DFT results

PET-OMat-S (machine-learned potential) gives hafnium copper sulfide (HfCu3S4) (P-43m, No. 215) a lowest optical phonon at the zone centre (negative if imaginary) of 73.54 cm⁻¹.
mTASK predicts that alpha-copper gallium oxide has a calculated smallest direct gap of 2.593 eV. In the lab, CuGaO2 (Pna21) shows a band gap of 1.47 eV (powder, diffuse reflectance absorption edge).
WC predicts that cesium copper selenide (CsCuSe) (Cmcm, No. 63) has an energy of formation of -0.65 eV per atom.
GFN1-xTB (tight binding) predicts that CGe5 (P-3m1, No. 164) has a volume of 20.5 Å³ per atom.
PBEsol gives LaYAuZn (F-43m) a volume of 24.0 Å³ per atom.
HSEsol gives NbMoVCrC2 (P4mm) an elastic constant C33 of 557.4 GPa, an elastic constant C44 of 160.2 GPa, a Poisson's ratio (Hill average) of 0.243, a longitudinal speed of sound in a polycrystal of 8.370 km/s, a transverse speed of sound in a polycrystal of 4.874 km/s and an elastic Debye temperature of 722.2 K.
PBEsol+D3 gives Cu2GaAl (C2/m) a calculated band gap of 0.00 eV.
PBEsol predicts that AlAs4Ga5Sb2 (P3m1, No. 156) has a shear modulus (Hill average) of 34.67 GPa, a Young's modulus (Hill average) of 87.48 GPa, an elastic constant C11 of 111.1 GPa, an elastic constant C12 of 43.81 GPa, an elastic constant C13 of 27.18 GPa and an elastic constant C33 of 132.3 GPa.